First-principles data

[GLLB-SC] 2H-MoTe2 (P63/mmc), sheet, 2 layers: computed bandgap energy = 1.46 eV; vs experiment: MoTe2 (P63/mmc): optical gap = 1.1 eV (monolayer, direct)
[PBEsol] tetragonal Ni₃Co₃Fe₂ (P4mm, No. 99), point defect Ru(Fe) (next to 4 Co and 8 Ni), x_Ru = 12.5%: density of states within about 0.4 eV of the Fermi energy = 1.003 states/eV per atom, spin polarization near the Fermi level = -35.35 %, total spin magnetic moment of the cell = 45.2 μ_B, max. atomic spin moment ms = 2.768 μ_B
[PBEsol] NaCl-type AgCl, (001)-oriented surface, thickness t = 5.4 Å: computed bandgap energy = 1.27 eV; vs experiment: bulk AgCl (Fm-3m): band gap = 3.2 eV (indirect)
[PBE] TiGeSi (C2/c), (001) surface, 10.9 Å film: density of states within about 0.2 eV of the Fermi energy = 0.690 states/eV per atom
[PBEsol] orthorhombic Al₃AsSb₂ (Imm2, No. 44), (010)-oriented surface, thickness t = 12.7 Å: electron affinity = 4.29 eV
[MS2] hexagonal PbAl₅Ba₅ (P6̄m2, No. 187), neutral point defect V(Ba) (14-fold site), vs. pure elements, 33 atoms/cell (remark: doubtful: it includes the strain energy of another functional's geometry): formation energy = 1.79 eV
[r2SCAN] NaLiAg2Cl4 (Pmm2) (remark: doubtful: it includes the strain energy of another functional's geometry): formation energy from the elements = -1.34 eV/atom
[rev-vdW-DF2] trigonal BiNbCl (P3m1, No. 156), two-dimensional crystal, 2-layer stack: cleavage energy = 0.30 J m-2
[HSE06@PBE] hexagonal La₂O₂S, (112̄0)-oriented surface, thickness t = 8.0 Å: electron affinity = 1.13 eV
[PBE] cubic Hg₄Pt (Im3̄m, No. 229), point defect Ni(Pt), on 1 of 5 sublattice sites: density of states within about 0.4 eV of the Fermi energy = 0.113 states/eV per atom
[HSEsol] rutile HfO₂, (001)-oriented surface, thickness t = 8.1 Å: computed bandgap energy = 4.62 eV; vs experiment: bulk HfO2 (monoclinic, P21/c): band gap = 5.7 eV
[PBE] γ-AlH₃: a-axis length = 5.455 Å, lattice parameter b = 7.433 Å, lattice constant c = 5.811 Å, ρ_calc = 1.269 g cm⁻³, mean NN distance = 1.718 Å, smallest interatomic separation = 1.698 Å; vs experiment: a = 5.381, b = 7.356, c = 5.775 Å (synchrotron X-ray powder diffraction, on the paper's own axes); AlH3 (α, R-3c): density = 1.477 g/cm³
[MACE-MPA-0 (machine-learned potential)] CaF2-type Al₂Pt, (110)-oriented surface, thickness t = 6.3 Å: surface formation energy = 1.14 J m-2
[PBE] monoclinic NbBiO₄ (P2/c, No. 13): smallest interatomic separation = 1.889 Å
[rVV10] hexagonal BN (P6̄m2, No. 187), two-dimensional crystal, 2-layer stack: computed bandgap energy = 4.47 eV; vs experiment: BN (P-6m2): optical gap = 5.83 eV (film, 1 layer, UV-vis absorption)
[HSE06@PBE] tetragonal PtLi₂F₆ (P4₂/mnm, No. 136), (001)-oriented surface, thickness t = 18.3 Å: computed bandgap energy = 4.60 eV
[PBEsol] cubic Li₄Cl₃F (Pm3̄m, No. 221) (remark: doubtful: the cell and its end members may not have kept one structure): mixing enthalpy with respect to Fm3̄m LiF and Fm3̄m LiCl = 110.6 meV per atom
[PBE0@PBE] monoclinic KO₃Cl: computed bandgap energy = 8.01 eV; vs experiment: band gap = 8.0 eV (reflection and photoemission yield spectra)
[rSCAN] rhombohedral AlGaAsSb (R3m, No. 160), (112̄0)-oriented surface, thickness t = 6.3 Å: IP = 5.17 eV
[PBEsol] orthorhombic ZnMg₄O₅ (Immm, No. 71): S-wave velocity of the polycrystalline material = 5.089 km/s, θD from elastic constants = 793.8 K
[HSE06@PBE] monoclinic CdMgNa₄Cl₈ (P2/m, No. 10): computed bandgap energy = 5.43 eV
[PBEsol] Ge2N2O (Cmc21), (010) surface, 11.6 Å film: electron affinity = 4.90 eV
[revPBE] rhombohedral AlGa₃P₂As₂ (R3m, No. 160), neutral point defect As(P) (site 2 of 2), vs. pure elements, 32 atoms/cell (remark: doubtful): formation energy = 0.10 eV
[r2SCAN] layered TiLiO₂, (112̄0)-oriented surface, thickness t = 7.2 Å: surface formation energy = 1.72 J m-2
[LDA] trigonal WNbS₂Se₂ (P3m1, No. 156), point defect Sb(Se) (next to 3 Nb), on 1 of 8 sublattice sites: density of states within about 0.4 eV of the Fermi energy = 0.345 states/eV per atom
[PW91] Hf3S4Se2, V substituting for Hf (next to 5 S and 1 Se) in a sheet, 1 in 9: vacuum work function = 5.83 eV
[RPBE] orthorhombic BiInAg (Imm2, No. 44), (100)-oriented surface, thickness t = 8.0 Å (remark: doubtful: it includes the strain energy of another functional's geometry): surface formation energy = 0.17 J m-2
[PBE] In4As3P (P-42m), under +1.6% of biaxial strain in the (001) plane: a-axis length = 6.231 Å, lattice constant c = 6.023 Å
[r2SCAN+D4] Bi₄Sb₂Te₉, two-dimensional crystal: electron affinity = 4.36 eV
[PBEsol] monoclinic Ni₂Co₃ (C2/m, No. 12), (001)-oriented surface, thickness t = 11.6 Å: net magnetic moment μ = 1.32 Bohr magnetons per atom
[MS2] monoclinic Ti₅CN₄ (C2/m, No. 12), neutral point defect V(Ti) (next to 6 N), supercell of 30 atoms: density of states within about 0.4 eV of the Fermi energy = 0.294 states/eV per atom
[r2SCAN] α-cristobalite SiO2 (P41212), (001) surface, 7.1 Å film: IP = 8.36 eV; vs experiment: SiO2 (amorphous): ionisation energy = 9.4 eV